{"compound": "orthorhombic Zr4GaC2", "space_group": "Cmcm, no. 63", "method": "r²SCAN", "phonon-limited resistivity at 300 K along the most conductive direction (r2SCAN) [μΩ cm]": 24.32}
{"compound": "cubic Zr4BN3", "space_group": "Pm-3m, no. 221", "method": "r²SCAN", "phonon-limited resistivity at 300 K along the most conductive direction (r2SCAN) [μΩ cm]": 23.18}
{"compound": "orthorhombic Sm2Pd3Si5", "space_group": "Ibam, no. 72", "method": "r²SCAN", "phonon-limited resistivity at 300 K along the most conductive direction (r2SCAN) [μΩ cm]": 20.95}
{"compound": "MgAl", "space_group": "P4/mmm", "method": "r²SCAN", "phonon-limited resistivity at 300 K along the most conductive direction (r2SCAN) [μΩ cm]": 4.47, "resistivity ratio of the least conductive to the most conductive direction at the r2SCAN level": 1.13, "ρ_ph(77 K) from Ziman's formula with r2SCAN [μΩ cm]": 0.55, "r2SCAN relative temperature coefficient of the electron-phonon resistivity, d(ln ρ)/dT, at 300 K [% per K]": 0.379, "Drude mean free time of electrons at 300 K from the r2SCAN functional [fs]": 11.7, "r2SCAN plasma frequency [eV]": 9.49}
{"compound": "rock-salt ZrN", "space_group": "Fm-3m", "method": "r²SCAN", "phonon-limited resistivity at 300 K along the most conductive direction (r2SCAN) [μΩ cm]": 14.45, "resistivity ratio of the least conductive to the most conductive direction at the r2SCAN level": 1.00, "ρ_ph(77 K) from Ziman's formula with r2SCAN [μΩ cm]": 1.39, "r2SCAN relative temperature coefficient of the electron-phonon resistivity, d(ln ρ)/dT, at 300 K [% per K]": 0.421, "electron momentum relaxation time at 300 K (Drude model) [fs]": 4.27, "r2SCAN plasma frequency [eV]": 8.90, "lab value": "ZrN (Fm-3m): plasma energy = 8.07 eV (film, 295 K, Drude-Lorentz fit to published optical spectra)"}
{"compound": "rock-salt SnAs", "space_group": "Fm-3m", "method": "r²SCAN", "phonon-limited resistivity at 300 K along the most conductive direction (r2SCAN) [μΩ cm]": 9.36, "resistivity ratio of the least conductive to the most conductive direction at the r2SCAN level": 1.00, "ρ_ph(77 K) from Ziman's formula with r2SCAN [μΩ cm]": 1.69, "r2SCAN relative temperature coefficient of the electron-phonon resistivity, d(ln ρ)/dT, at 300 K [% per K]": 0.351, "Drude mean free time of electrons at 300 K from the r2SCAN functional [fs]": 6.7, "r2SCAN plasma frequency [eV]": 8.80}
{"compound": "Sc4TaN5", "space_group": "Immm", "method": "r²SCAN", "phonon-limited resistivity at 300 K along the most conductive direction (r2SCAN) [μΩ cm]": 30.18}
{"compound": "tetragonal CsPb12", "space_group": "I4/mmm, no. 139", "method": "r²SCAN", "phonon-limited resistivity at 300 K along the most conductive direction (r2SCAN) [μΩ cm]": 91.82, "resistivity ratio of the least conductive to the most conductive direction at the r2SCAN level": 1.33, "ρ_ph(77 K) from Ziman's formula with r2SCAN [μΩ cm]": 27.16, "r2SCAN relative temperature coefficient of the electron-phonon resistivity, d(ln ρ)/dT, at 300 K [% per K]": 0.335, "Drude mean free time of electrons at 300 K from the r2SCAN functional [fs]": 2.6, "r2SCAN plasma frequency [eV]": 4.12}
{"compound": "orthorhombic BiSc3Te2", "space_group": "Immm, no. 71", "method": "r²SCAN", "phonon-limited resistivity at 300 K along the most conductive direction (r2SCAN) [μΩ cm]": 39.60}
{"compound": "tetragonal KCu2Se2", "space_group": "I4/mmm, no. 139", "method": "r²SCAN", "phonon-limited resistivity at 300 K along the most conductive direction (r2SCAN) [μΩ cm]": 33.09}
{"compound": "Ni3Si", "space_group": "Pm-3m", "method": "r²SCAN", "phonon-limited resistivity at 300 K along the most conductive direction (r2SCAN) [μΩ cm]": 36.36, "resistivity ratio of the least conductive to the most conductive direction at the r2SCAN level": 1.00, "ρ_ph(77 K) from Ziman's formula with r2SCAN [μΩ cm]": 5.07, "r2SCAN relative temperature coefficient of the electron-phonon resistivity, d(ln ρ)/dT, at 300 K [% per K]": 0.375, "Drude mean free time of electrons at 300 K from the r2SCAN functional [fs]": 34.7, "r2SCAN plasma frequency [eV]": 1.97}
{"compound": "LaThN2", "space_group": "R-3m", "method": "r²SCAN", "phonon-limited resistivity at 300 K along the most conductive direction (r2SCAN) [μΩ cm]": 23.25}
{"compound": "ScNiSi", "space_group": "Pnma", "method": "r²SCAN", "phonon-limited resistivity at 300 K along the most conductive direction (r2SCAN) [μΩ cm]": 20.32}
{"compound": "Ti5CN4", "space_group": "R-3m", "method": "r²SCAN", "phonon-limited resistivity at 300 K along the most conductive direction (r2SCAN) [μΩ cm]": 18.84}
{"compound": "orthorhombic copper diselenide (CuSe2)", "space_group": "Pnnm, no. 58", "method": "r²SCAN", "phonon-limited resistivity at 300 K along the most conductive direction (r2SCAN) [μΩ cm]": 22.24}
{"compound": "hexagonal Mg2InN", "space_group": "P63/mmc, no. 194", "method": "r²SCAN", "phonon-limited resistivity at 300 K along the most conductive direction (r2SCAN) [μΩ cm]": 29.78, "resistivity ratio of the least conductive to the most conductive direction at the r2SCAN level": 7.17, "ρ_ph(77 K) from Ziman's formula with r2SCAN [μΩ cm]": 9.12, "r2SCAN relative temperature coefficient of the electron-phonon resistivity, d(ln ρ)/dT, at 300 K [% per K]": 0.348, "Drude mean free time of electrons at 300 K from the r2SCAN functional [fs]": 4.9, "r2SCAN plasma frequency [eV]": 4.88}
{"compound": "tetragonal Hf2Ge", "space_group": "I4/mcm, no. 140", "method": "r²SCAN", "phonon-limited resistivity at 300 K along the most conductive direction (r2SCAN) [μΩ cm]": 13.45, "resistivity ratio of the least conductive to the most conductive direction at the r2SCAN level": 2.62, "ρ_ph(77 K) from Ziman's formula with r2SCAN [μΩ cm]": 3.92, "r2SCAN relative temperature coefficient of the electron-phonon resistivity, d(ln ρ)/dT, at 300 K [% per K]": 0.356, "Drude mean free time of electrons at 300 K from the r2SCAN functional [fs]": 14.7, "r2SCAN plasma frequency [eV]": 3.82}
{"compound": "antiperovskite La3PbC", "method": "r²SCAN", "phonon-limited resistivity at 300 K along the most conductive direction (r2SCAN) [μΩ cm]": 98.22}
{"compound": "orthorhombic Ti4GaC2", "space_group": "Cmcm, no. 63", "method": "r²SCAN", "phonon-limited resistivity at 300 K along the most conductive direction (r2SCAN) [μΩ cm]": 19.57}
{"compound": "orthorhombic Ba2Ag3In2", "space_group": "Cmcm, no. 63", "method": "r²SCAN", "phonon-limited resistivity at 300 K along the most conductive direction (r2SCAN) [μΩ cm]": 44.60, "resistivity ratio of the least conductive to the most conductive direction at the r2SCAN level": 1.39, "ρ_ph(77 K) from Ziman's formula with r2SCAN [μΩ cm]": 11.92, "r2SCAN relative temperature coefficient of the electron-phonon resistivity, d(ln ρ)/dT, at 300 K [% per K]": 0.340, "Drude mean free time of electrons at 300 K from the r2SCAN functional [fs]": 8.9, "r2SCAN plasma frequency [eV]": 3.21}
{"compound": "HoNi2B", "space_group": "Pnma", "method": "r²SCAN", "phonon-limited resistivity at 300 K along the most conductive direction (r2SCAN) [μΩ cm]": 82.67, "resistivity ratio of the least conductive to the most conductive direction at the r2SCAN level": 1.86, "electron-phonon resistivity at 77 K in the Ziman approximation [μΩ cm]": 16.63, "r2SCAN relative temperature coefficient of the electron-phonon resistivity, d(ln ρ)/dT, at 300 K [% per K]": 0.374, "Drude mean free time of electrons at 300 K from the r2SCAN functional [fs]": 5.0, "r2SCAN plasma frequency [eV]": 3.03}
{"compound": "orthorhombic Th4GeAs3", "space_group": "Cmmm, no. 65", "method": "r²SCAN", "phonon-limited resistivity at 300 K along the most conductive direction (r2SCAN) [μΩ cm]": 18.29, "resistivity ratio of the least conductive to the most conductive direction at the r2SCAN level": 1.04, "electron-phonon resistivity at 77 K in the Ziman approximation [μΩ cm]": 3.39, "r2SCAN relative temperature coefficient of the electron-phonon resistivity, d(ln ρ)/dT, at 300 K [% per K]": 0.352, "Drude mean free time of electrons at 300 K from the r2SCAN functional [fs]": 12.7, "r2SCAN plasma frequency [eV]": 4.56}
{"compound": "cubic PtAg3", "space_group": "Pm-3m, no. 221", "method": "r²SCAN", "phonon-limited resistivity at 300 K along the most conductive direction (r2SCAN) [μΩ cm]": 2.63}
{"compound": "monoclinic Ta5W5Mo2", "space_group": "C2/m, no. 12", "method": "r²SCAN", "phonon-limited resistivity at 300 K along the most conductive direction (r2SCAN) [μΩ cm]": 7.22}
{"compound": "Zr3HgO", "space_group": "Cmcm", "method": "r²SCAN", "phonon-limited resistivity at 300 K along the most conductive direction (r2SCAN) [μΩ cm]": 28.90}
{"compound": "tetragonal Ti4TaN5", "space_group": "I4/m, no. 87", "method": "r²SCAN", "phonon-limited resistivity at 300 K along the most conductive direction (r2SCAN) [μΩ cm]": 19.96, "resistivity ratio of the least conductive to the most conductive direction at the r2SCAN level": 1.31, "ρ_ph(77 K) from Ziman's formula with r2SCAN [μΩ cm]": 2.46, "r2SCAN relative temperature coefficient of the electron-phonon resistivity, d(ln ρ)/dT, at 300 K [% per K]": 0.407, "Drude mean free time of electrons at 300 K from the r2SCAN functional [fs]": 3.9, "r2SCAN plasma frequency [eV]": 7.26}
{"compound": "orthorhombic HoPtSi", "space_group": "Pnma, no. 62", "method": "r²SCAN", "phonon-limited resistivity at 300 K along the most conductive direction (r2SCAN) [μΩ cm]": 21.99}
{"compound": "orthorhombic Sc2ZrN3", "space_group": "Immm, no. 71", "method": "r²SCAN", "phonon-limited resistivity at 300 K along the most conductive direction (r2SCAN) [μΩ cm]": 10.44}